First-principles data

In experiments on SnS1.4Se0.6 (alloy, P-3m1), the band gap is 1.65 eV (300 K, optical absorption). PBE0@PBE gives ordered SnS$_{1.4}$Se$_{0.6}$ (#156) a theoretical energy gap of 1.76 eV.
In the lab, GaAs (zincblende, F-43m) shows a band gap of 1.42 eV (300 K, spectroscopic ellipsometry). DFT (LDA) predicts that wurtzite GaAs (P63mc) has a theoretical energy gap of 0.49 eV.
HSE03 predicts that ScGe$_2$SbTe$_5$ (#156) (biaxial ε$_∥$ = +0.75%, (0001) plane) has a theoretical energy gap of 0.55 eV.
DFT-PBEsol predicts that PbCdSe$_2$ (lead cadmium selenide) (#156) has a theoretical energy gap of 0.89 eV.